Formula, Symmetry, System, experimental value, Method, Remark, Result
TiNbAl2 intermetallic, No. 47, -, -, DFT-PBEsol, -, density of electronic states g(E) within roughly 0.2 eV on either side of the Fermi level 0.661 states/eV per atom; average vF 3.886 10⁵ m/s
Re2W2S5Se3, No. 156, -, -, PBE+D3(BJ), -, magnetization M 0.07 Bohr magnetons per atom
InBAsP, No. 31, under biaxial strain of -0.8% in the (001) plane, -, HSE06@PBE, -, computed E_gap 0.86 eV
CaZnF4, P4/mmm, -, "CaZnF4 (scheelite, I41/a): highest zone-centre phonon = 474 cm⁻¹ (single crystal, 300 K, Raman scattering)", DFT-PBE, without LO-TO splitting, top zone-centre optical mode 415 cm^-1